compound & space group & case & functional & remark & result & measured \\
\hline
Ti2CuNi3Al2 & P-4m2 & - & DFT-r2SCAN & - & formation energy -0.6 eV per atom & - \\
ZrRhNiCu & Pmmm & - & MACE-MPA-0 (machine-learned potential) & - & B$_{0}$ 182 GPa & - \\
ordered Hg$_{0.5}$Zn$_{0.5}$S & Pna2$_{1}$, no. 33 & - & DFT-PBEsol & - & orientationally averaged effective hole mass (harmonic average) 0.229 m_0 & - \\
ordered In$_{0.25}$Ga$_{0.75}$As$_{0.5}$Sb$_{0.5}$ & R3m, no. 160 & - & DFT-r2SCAN & - & mean atomic volume 27 Å^3/atom & - \\
rock-salt scandium phosphide & Fm$\bar{3}$m, no. 225 & - & MS2 & - & formation energy -1.6 eV per atom & formation enthalpy = -343 kJ/mol (298 K, Knudsen effusion at 1767-2209 K) \\
CaZn$_{3}$O$_{4}$ (calcium zinc oxide) & Pm$\bar{3}$m, no. 221 & - & rigid-ion Morse (force field) & - & Debye temperature derived from elastic moduli 588.3 K & - \\
Pt$_{3}$S$_{2}$Se$_{4}$ & P3m1, no. 156 & - & rev-vdW-DF2 & without LO-TO splitting & highest-frequency Γ mode without LO–TO splitting 309 cm-1 & - \\
GeS & P3m1 & +1% biaxial strain in the (0001) plane & r2SCAN+rVV10 & - & cell length a 3.500 Å; cell parameter along the c axis 4.480 Å; crystallographic density D$_{x}$ 3.658 g cm⁻³; mean nearest-neighbour distance 2.424 Å; shortest Ge–neighbor distance in the first coordination shell 2.424 Å; distance from germanium to the furthest atom in its first coordination sphere 2.424 Å & unstrained GeS (amorphous): density = 3.31 g/cm³ \\
Al$_{2}$BP$_{3}$ & I$\bar{4}$m2, no. 119 & [001], [110] shear strain component = +6.75% & DFT (LDA) & - & ΔE vs. the undeformed cell 17.17 meV atom⁻¹; shearing stress (τ) 4.802 GPa & - \\
Sr$_{2}$HfS$_{4}$ (strontium hafnium sulfide) & I4/mmm, no. 139 & - & HLE16 & - & orientationally averaged effective hole mass (harmonic average) 1.099 m_0; median photon energy of the optical transitions 5.314 eV & - \\
ZnTl$_{2}$SnAs$_{4}$ (zinc thallium tin arsenide) & I$\bar{4}$2m, no. 121 & - & MACE-MPA-0 (machine-learned potential) & - & formation energy 0.0 eV per atom & - \\
ordered Cd$_{0.375}$Zn$_{0.625}$S$_{0.75}$Se$_{0.25}$ & P3m1, no. 156 & - & sX-LDA & - & calculated minimum direct energy gap 1.482 eV & - \\
BaLaPd$_{2}$As$_{2}$ (barium lanthanum palladium arsenide) & P$\bar{3}$m1, no. 164 & - & PET-OMat-S (machine-learned potential) & without LO-TO splitting & highest-frequency Γ mode without LO–TO splitting 191 cm-1 & - \\
Mg$_{2}$HfO$_{4}$ (magnesium hafnium oxide) & C2/m, no. 12 & - & QSGW & - & calculated minimum direct energy gap 7.225 eV & - \\
YVS$_{4}$ (yttrium vanadium sulfide) & P$\bar{1}$, no. 2 & - & rVV10 & - & formation energy -1.4 eV per atom & - \\
ordered ScSi$_{0.5}$Ge$_{0.5}$Te$_{3}$ & R3, no. 146 & - & HSE06+D3(BJ) & - & mean atomic volume 28 Å^3/atom & - \\
intermetallic Ti$_{3}$ReAu$_{2}$ & P4/mmm, no. 123 & - & OFR2 & - & formation energy -0.5 eV per atom & - \\
Ni2GeO4 & Fd-3m & +2% biaxial strain in the (001) plane & DFT-PBEsol & - & mean atomic volume 10 Å^3/atom & - \\
In5AlN6 & P31m & - & DFT-PBEsol & - & mean atomic volume 14 Å^3/atom & - \\
Sn$_{3}$TeSe$_{5}$ & R3, no. 146 & +1.5% biaxial strain in (0001), no Poisson relaxation & DFT (LDA) & - & calculated energy band gap 0.0 eV & - \\
WTa$_{2}$SiC$_{4}$ & P3m1, no. 156 & - & OFR2 & - & mean atomic volume 13 Å^3/atom & - \\
rhombohedral aluminum carbide & R$\bar{3}$m, no. 166 & +2% [11$\bar{2}$0] uniaxial strain & DFT-r2SCAN & - & mean atomic volume 12 Å^3/atom & unstrained Al4C3 (R-3m): volume = 11.42 Å³/atom (diffraction) \\
Li$_{3}$As (lithium arsenide) & Pm$\bar{3}$n, no. 223 & - & revTPSS & - & mean atomic volume 15 Å^3/atom & Li3As (P63/mmc): volume = 16.27 Å³/atom (diffraction) \\
RbAuF$_{6}$ (rubidium gold fluoride) & R$\bar{3}$, no. 148 & - & DFT (LDA) & - & orientationally averaged effective hole mass (harmonic average) 4.420 m_0 & - \\